At the PBE+D3 level, BaMg$_2$Sb$_2$ [P$\bar{3}$m1] shows a computed band-gap energy of 0.9 eV.
According to r²SCAN, Li$_3$As (trilithium arsenide) [Fm$\bar{3}$m] has a computed band-gap energy of 1.7 eV.
When unstrained TiSi2 (Fddd) is measured, the band gap is 0 eV (a metal, no gap). At the r²SCAN level, C54-titanium disilicide ((001) biaxial strain, ε = -1%) shows a computed band-gap energy of 0.0 eV.
At the mBJ level, Ge2STe [R3m] shows a computed band-gap energy of 0.8 eV.
According to GW (G₀W₀@PBEsol), GaAlN$_2$ [P4/mmm] (at p = 5 GPa) has a computed band-gap energy of 2.5 eV.
When BaSe (Fm-3m) is measured, the band gap is 3.7 eV. According to WC, rock-salt BaSe [Fm-3m] has a computed band-gap energy of 1.8 eV.
In the lab, Ga2AlN3 (alloy, P63mc) shows a band gap of 4.09 eV (film, photoluminescence peak). According to HSE, Ga$_2$AlN$_3$ [P$\bar{3}$m1] (constrained to the Sc$_2$AlN$_3$ lattice) has a computed band-gap energy of 2.0 eV.
According to GGA-PBEsol, SrMg$_2$As$_2$ [P$\bar{3}$m1] (constrained to the SrCd$_2$As$_2$ lattice) has a computed band-gap energy of 1.2 eV.
In the lab, LiI (P63mc) shows an optical gap of 6.12 eV (film, exciton spectrum). According to PBE0, LiI [P63mc] has a computed band-gap energy of 6.2 eV.
Measurements on BaF2 (Fm-3m) at ambient pressure find a band gap of 10.6 eV. At the LAK level, cubic barium difluoride [Fm$\bar{3}$m] (at p = 7.5 GPa) shows a computed band-gap energy of 7.4 eV.
When unstrained ZrN (NaCl type, Fm-3m) is measured, the band gap is 0 eV (a metal, no gap). According to GGA-PBEsol, cubic zirconium(III) nitride ((001) in-plane biaxial strain of -3%, no out-of-plane cell relaxation) has a computed band-gap energy of 0.0 eV.
Measurements on LiF (Fm-3m) at ambient pressure find a band gap of 13.7 eV (single crystal, optical absorption). At the PBE0 level, LiF [Fm-3m] (at 20 GPa) shows a computed band-gap energy of 14.3 eV.
At the r²SCAN level, CaF2-type nickel disilicide (-2.25% axial strain in the [001] direction) shows a computed band-gap energy of 0.0 eV.
At the GW (G₀W₀@PBE) level, GeSi$_3$ [P3m1] ((0001) biaxial strain, ε = -1%) shows a computed band-gap energy of 0.9 eV.
According to HSE, PtK$_2$ [Fm$\bar{3}$m] has a computed band-gap energy of 2.3 eV.
According to AM05, ScAgSe$_2$ [P$\bar{3}$m1] ((0001) biaxial strain, ε = +1.5%) has a computed band-gap energy of 0.6 eV.